First-principles data

Si7Ge4Sn3 [Cm, #8]
functional: GFN1-xTB (tight binding)
wavenumber of the lowest-lying optical phonon at the Brillouin zone centre (negative if imaginary): 37.00 1/cm

Ti2ScBiO6 [R3]
functional: SevenNet-0 (machine-learned potential)
remark: doubtful: it relaxed to a cell whose proportions differ from the given one's by over 8%
wavenumber of the lowest-lying optical phonon at the Brillouin zone centre (negative if imaginary): 79.58 1/cm

tungstenite (tungsten disulfide) [P6_3/mmc, #194], ε = -2.25% along [11-20], all other strain components zero
functional: SevenNet-l3i5+D3(BJ) (machine-learned potential)
wavenumber of the lowest-lying optical phonon at the Brillouin zone centre (negative if imaginary): 20.83 1/cm

NbOI2 (niobium oxide diiodide) [C2, #5], uniaxial strain ε = -1% along [001]
functional: r2SCAN+rVV10
wavenumber of the lowest-lying optical phonon at the Brillouin zone centre (negative if imaginary): 54.21 1/cm

Au4AsF [P-43m, #215]
functional: PET-MAD-S 1.6 (machine-learned potential)
wavenumber of the lowest-lying optical phonon at the Brillouin zone centre (negative if imaginary): -26.15 1/cm

GeSn2N4 [Pm]
functional: SevenNet-0 (machine-learned potential)
wavenumber of the lowest-lying optical phonon at the Brillouin zone centre (negative if imaginary): 37.86 1/cm

α-quartz SiO2 [P3221]
functional: DFT (PBEsol)
wavenumber of the lowest-lying optical phonon at the Brillouin zone centre (negative if imaginary): 121.4 1/cm
average high-frequency dielectric constant: 2.481
zero-frequency electronic refractive index (directional average): 1.575
Δn (ne − no): 0.010
observed: electronic permittivity = 2.4 (α-quartz), refractive index = 1.544 (quartz, optical frequencies), size of the birefringence = 0.009 (quartz, approximate value)

Ge5C3 [Amm2, #38]
functional: DFT (PBE)
wavenumber of the lowest-lying optical phonon at the Brillouin zone centre (negative if imaginary): -589.0 1/cm

NiAg3 [P4/mmm, #123]
functional: DFT (LDA)
wavenumber of the lowest-lying optical phonon at the Brillouin zone centre (negative if imaginary): 101.1 1/cm

ordered HgS0.6Se0.4 [I-4m2, #119]
functional: Stillinger-Weber (force field)
wavenumber of the lowest-lying optical phonon at the Brillouin zone centre (negative if imaginary): 38.98 1/cm

4H-germanium carbide, biaxially strained by +2% in the (0001) plane
functional: MACE-MPA-0 (machine-learned potential)
wavenumber of the lowest-lying optical phonon at the Brillouin zone centre (negative if imaginary): 109.3 1/cm

SnSe (tin selenide) [Cmcm, #63], uniaxial strain ε = -1.5% along [100]
functional: rVV10
wavenumber of the lowest-lying optical phonon at the Brillouin zone centre (negative if imaginary): -59.32 1/cm

PaIr3 [Pm-3m], +2.4% biaxial strain in the (001) plane, other dimensions held
functional: DFT (r2SCAN)
wavenumber of the lowest-lying optical phonon at the Brillouin zone centre (negative if imaginary): 111.4 1/cm

1T-tin diselenide, biaxially strained by +2% in the (0001) plane
functional: vdW-DF
wavenumber of the lowest-lying optical phonon at the Brillouin zone centre (negative if imaginary): 115.3 1/cm

Li3Ni3AgO8 [R-3m, #166]
functional: SevenNet-l3i5 (machine-learned potential)
wavenumber of the lowest-lying optical phonon at the Brillouin zone centre (negative if imaginary): -147.8 1/cm

Al2PAs [R3m], -1.2% biaxial strain in the (0001) plane
functional: DFT (PBE)
wavenumber of the lowest-lying optical phonon at the Brillouin zone centre (negative if imaginary): 88.66 1/cm
average high-frequency dielectric constant: 8.741

zinc-blende beryllium selenide [F-43m, #216], ε = +2% along [110], all other strain components zero
functional: DFT (PBEsol)
wavenumber of the lowest-lying optical phonon at the Brillouin zone centre (negative if imaginary): 487.1 1/cm
average high-frequency dielectric constant: 6.100
zero-frequency electronic refractive index (directional average): 2.470
observed: unstrained BeSe (F-43m): electronic permittivity = 6.1

AuI (gold(I) iodide) [P4_2/ncm, #138]
functional: r2SCAN+rVV10
wavenumber of the lowest-lying optical phonon at the Brillouin zone centre (negative if imaginary): 17.70 1/cm

Ta8C5 [R-3m, #166]
functional: SevenNet-0 (machine-learned potential)
wavenumber of the lowest-lying optical phonon at the Brillouin zone centre (negative if imaginary): 99.10 1/cm

ZrIr4Al [F-43m, #216]
functional: SevenNet-l3i5 (machine-learned potential)
wavenumber of the lowest-lying optical phonon at the Brillouin zone centre (negative if imaginary): -52.84 1/cm

CdSiCO [P3m1]
functional: MACE-MPA-0 (machine-learned potential)
wavenumber of the lowest-lying optical phonon at the Brillouin zone centre (negative if imaginary): -251.0 1/cm

Ru4Ge3C [R3, #146], ε = +1.5% along [0001], all other strain components zero
functional: PET-OMat-S (machine-learned potential)
wavenumber of the lowest-lying optical phonon at the Brillouin zone centre (negative if imaginary): 111.2 1/cm

sphalerite-type cadmium telluride, uniaxial strain ε = -0.8% along [001]
functional: PW91
wavenumber of the lowest-lying optical phonon at the Brillouin zone centre (negative if imaginary): 142.8 1/cm

MoPtTe4 [P-6m2, #187]
functional: DFT (LDA)
wavenumber of the lowest-lying optical phonon at the Brillouin zone centre (negative if imaginary): 30.06 1/cm

KAuH2O2 [Pm, #6]
functional: SevenNet-0 (machine-learned potential)
wavenumber of the lowest-lying optical phonon at the Brillouin zone centre (negative if imaginary): 43.82 1/cm

GeHf2N4 [P2_1/m, #11]
functional: MACE-MPA-0 (machine-learned potential)
wavenumber of the lowest-lying optical phonon at the Brillouin zone centre (negative if imaginary): 73.51 1/cm

Hf2VNi [P4/mmm, #123]
functional: MACE-MPA-0 (machine-learned potential)
wavenumber of the lowest-lying optical phonon at the Brillouin zone centre (negative if imaginary): 70.10 1/cm

ordered Zr0.25Hf0.75Si [Pmm2, #25]
functional: PET-OMAD-S (machine-learned potential)
wavenumber of the lowest-lying optical phonon at the Brillouin zone centre (negative if imaginary): -100.1 1/cm

In2CS [R3m]
functional: DFT (PBE)
wavenumber of the lowest-lying optical phonon at the Brillouin zone centre (negative if imaginary): 66.48 1/cm

WNbO4 [Cmmm, #65]
functional: DFT (PBEsol)
wavenumber of the lowest-lying optical phonon at the Brillouin zone centre (negative if imaginary): 127.3 1/cm

AlCo6P4 [P-6m2, #187]
functional: PET-OMat-S (machine-learned potential)
wavenumber of the lowest-lying optical phonon at the Brillouin zone centre (negative if imaginary): 130.2 1/cm

ZrSiS (zirconium silicon sulfide) [P4/nmm, #129], +1% biaxial strain parallel to (001), zero out-of-plane strain
functional: DFT (LDA)
wavenumber of the lowest-lying optical phonon at the Brillouin zone centre (negative if imaginary): 132.5 1/cm